Simulation summary

HSE06 run on Cu2Al2TeS3 (C2) finished: calculated band gap = 2.4 eV
DD-r2SCANH with spin-orbit coupling run on stannite CuZn2InS4 finished: calculated band gap = 2.3 eV
r²SCAN run on Li4Ag4Cd3 (R-3m), nonmagnetic calculation finished: calculated band gap = 0.0 eV
HSE06 run on AlSe (R3m) finished: calculated band gap = 2.4 eV
DD-r2SCANH with spin-orbit coupling run on BeTe (F-43m) finished: calculated band gap = 2.7 eV [measured: band gap 2.7 eV (zincblende)]
HSE06 run on Ba3Y4O9 (R3) finished: calculated band gap = 5.1 eV [measured: band gap 5.59 eV (powder, diffuse reflectance)]
r2SCANh run on ZrSn(BO3)2 (R-3) finished: calculated band gap = 4.5 eV
r2SCAN+rVV10 run on InSnBi (I4_1md) finished: calculated band gap = 0.0 eV
r2SCAN+D4 run on IrSbTe (P2_13) finished: calculated band gap = 0.9 eV
DD-r2SCANH with spin-orbit coupling run on KLiZnO2 (C2/m) finished: calculated band gap = 5.6 eV
GGA-PBEsol run on Cr2Ru (I4/mmm) finished: calculated band gap = 0.0 eV
r²SCAN run on Mg2Hg2OF6 (Fd-3m) finished: calculated band gap = 1.7 eV
HSE06 run on MgZr(BO3)2 (R-3) finished: calculated band gap = 6.1 eV
r²SCAN run on rock-salt yttrium arsenide (Fm-3m) finished: calculated band gap = 0.0 eV
r²SCAN run on CZTS (I-42m) finished: calculated band gap = 0.3 eV
HSE06 run on TaNbO4 (P2_1) finished: calculated band gap = 1.1 eV